Computed values

When Ag₈Pd [#164] is calculated with LDA, the electronic density of states near the Fermi level (within about 0.2 eV) is 0.303 states/eV per atom.
We ran HSE06+D3 on C₆H₆IP [#11] (uniaxial strain ∥ [010]: -1.6%) and found that its theoretical minimum direct band gap is 3.863 eV.
When Na2AgP [Cmcm] is calculated with LDA, the me* is 0.24 m₀.
We ran r2SCAN on SrMgHg2In2 [P-3m1] (on the lattice of SrMgAg2In2) and found that its theoretical bandgap energy is 0.00 eV.
When MnFe₇ [#139] is calculated with PBEsol, the E_f is 0.03 eV/atom.
We ran PET-OMat-S (machine-learned potential) on Pt₅NiGeSi₂ [#119] and found that its min. optical phonon freq. at Γ (imag. as negative) is 55.81 cm^-1.
When SrY₂F₈ [#123] is calculated with r2SCAN (remark: doubtful), the hole conductivity effective mass (directional harmonic mean) is 2.728 m₀.
We ran r²SCAN+D3(BJ) on BiSeBr [#156] and found that its theoretical minimum direct band gap is 1.612 eV. Experimentally, BiSeBr (Pnma) has a smallest direct gap of 1.54 eV (film, room-temperature photoluminescence peak).
We ran PET-OMat-S (machine-learned potential) on Ti₂Co₂Ag [#127] (keeping the Hf₂Co₂Ag lattice) and found that its compression modulus is 73 GPa.
When SrGa₂Te₄ [#66] is calculated with HSE06@PBE, the theoretical minimum direct band gap is 1.226 eV. In the lab, SrGa2Te4 (I4/mcm) shows a band gap of 0.93 eV (powder, 295 K, diffuse reflectance).
When WFePt₆ [#123] is calculated with vdW-DF-cx, the net magnetic moment μ is 0.00 μB per atom.
We ran HSE06+D3 on SiH₄ [#217] and found that its theoretical bandgap energy is 8.26 eV.
When Ca₂ZrS₂Se₂ [#139] is calculated with PET-OMat-S (machine-learned potential) (remark: without LO-TO splitting), the highest phonon wavenumber at q = 0 (without LO–TO splitting) is 385 cm^-1.
When Pb₂SeBr₂ [#166] is calculated with rev-vdW-DF2, the theoretical minimum direct band gap is 1.368 eV.
We ran vdW-DF3-opt1 on CoNiCu₄Al₄ [#8] (under an applied pressure of 4.5 GPa) and found that its electronic density of states near the Fermi level (within about 0.2 eV) is 0.515 states/eV per atom.
When V5Se4 [I4/m] is calculated with MVS, the electronic density of states near the Fermi level (within about 0.2 eV) is 0.738 states/eV per atom.
When Hf₃Zr₃PdSb₂ [#189] is calculated with PBEsol+DMFT, the largest lasting magnetic moment of any d shell in the paramagnetic regime is 0.014 μB, the largest instantaneous d-shell magnetic moment is 0.896 μB and the quasi-particle mass in units of the bare band mass is 1.002.
We ran r2SCAN on Y₃SiN [#221] and found that its compression modulus is 101 GPa.
We ran r2SCAN on Ge4SPoTe2 [Fmm2] (+2.4% biaxial strain in the (001) plane, other dimensions held) and found that its theoretical bandgap energy is 0.40 eV.
We ran r2SCAN on CaGa₂Te₄ [#111] and found that its photon energy at which the absorption coefficient reaches 10 μm⁻¹ is 2.576 eV, its reflectance (589 nm) is 25.04 %, its optical constant n at 589 nm is 2.985, its optical constant k at λ = 589 nm is 0.217, its optical constant n at 193 nm is 1.778 and its optical constant k at λ = 193 nm is 1.838.
When SrPb4Se4S [Immm] is calculated with r2SCAN, the theoretical minimum direct band gap is 1.246 eV.
When beta-PbO [Pbcm] is calculated with HSE06, the theoretical minimum direct band gap is 3.231 eV and the median energy of optical transitions is 6.176 eV. Experimentally, PbO (P4/nmm) has a smallest direct gap of 2.84 eV (300 K, optical absorption).
When Mg2HgBN3 [I4/mmm] is calculated with LDA, the E_f is -0.73 eV/atom.
When Y₄CdAuZn₂ [#25] (+2.25% equibiaxial strain in (100), other strain components zero) is calculated with r2SCAN, the electronic density of states near the Fermi level (within about 0.2 eV) is 0.742 states/eV per atom, the total energy per atom referenced to zero strain is 10.55 meV/atom and the average in-plane stress (tensile positive) is 3.163 GPa.